We ran MACE-MPA-0 (machine-learned potential) on KLaSn2O6 (space group I-42m) and found that its lowest q = 0 optical phonon frequency ν_opt (minus sign if imaginary) is -111.4 1/cm. We ran r²SCAN on ordered Ge0.125Si0.875C (space group Pm) (same cell size and shape as SnSi7C8) and found that its lowest q = 0 optical phonon frequency ν_opt (minus sign if imaginary) is 166.6 1/cm, its average high-frequency dielectric constant is 6.876 and its isotropically averaged refractive index n(λ → ∞) is 2.622. We ran PET-OMAD-S+D3(BJ) (machine-learned potential) on Zn6SSe5 (space group Cm) and found that its lowest q = 0 optical phonon frequency ν_opt (minus sign if imaginary) is 45.58 1/cm. We ran PBE on beta-trisilicon tetranitride (space group P63/m) (P63/m before relaxation) and found that its lowest q = 0 optical phonon frequency ν_opt (minus sign if imaginary) is 176.8 1/cm, its average high-frequency dielectric constant is 4.267, its isotropically averaged refractive index n(λ → ∞) is 2.066 and its extraordinary minus ordinary refractive index is 0.020. When it is measured, the electronic permittivity is 4 and the refractive index is 2.05 (β, at 589 nm, least principal value). When Cu2InGaO4 (space group P-3m1) (shear strain of +3.38% between the [1-100] and [0001] directions) is calculated with LDA, the lowest q = 0 optical phonon frequency ν_opt (minus sign if imaginary) is 35.13 1/cm. When La2AlLuO6 (space group Pm) is calculated with SevenNet-0 (machine-learned potential), the lowest q = 0 optical phonon frequency ν_opt (minus sign if imaginary) is 80.43 1/cm. We ran r²SCAN on theta-TaN (space group P-6m2) (+1.2% uniaxial strain along [0001]) and found that its lowest q = 0 optical phonon frequency ν_opt (minus sign if imaginary) is 519.0 1/cm. When lanthanum lutetium oxide (space group P3m1) (external pressure of 8 GPa) is calculated with PBE, the lowest q = 0 optical phonon frequency ν_opt (minus sign if imaginary) is 104.6 1/cm and the average high-frequency dielectric constant is 4.572. We ran rev-vdW-DF2 on B2NP (space group P-6m2) and found that its lowest q = 0 optical phonon frequency ν_opt (minus sign if imaginary) is -222.5 1/cm. We ran SevenNet-0 (machine-learned potential) on a sheet of PtSSe (ε_biax = +0.8% in plane) and found that its lowest q = 0 optical phonon frequency ν_opt (minus sign if imaginary) is 119.3 1/cm. When GeSiO4 (space group I-4) is calculated with PBEsol, the lowest q = 0 optical phonon frequency ν_opt (minus sign if imaginary) is 145.8 1/cm. We ran PET-OMat-S+D3(BJ) (machine-learned potential) on ordered Hf0.5Ti0.5S2 (space group P-3m1) (-1% (0001) biaxial strain) and found that its lowest q = 0 optical phonon frequency ν_opt (minus sign if imaginary) is 35.40 1/cm. We ran PBEsol on In2AlP2As (space group Cm) and found that its lowest q = 0 optical phonon frequency ν_opt (minus sign if imaginary) is 59.22 1/cm. We ran PBEsol on a sheet of cadmium monosulfide and found that its lowest q = 0 optical phonon frequency ν_opt (minus sign if imaginary) is 59.66 1/cm. When zinc indium selenide (space group I-4) is calculated with PBEsol, the lowest q = 0 optical phonon frequency ν_opt (minus sign if imaginary) is 64.85 1/cm. When zinc tin trioxide (space group R3c) (+3% (0001) biaxial strain) is calculated with r²SCAN, the lowest q = 0 optical phonon frequency ν_opt (minus sign if imaginary) is 100.6 1/cm, the average high-frequency dielectric constant is 4.537 and the isotropically averaged refractive index n(λ → ∞) is 2.130.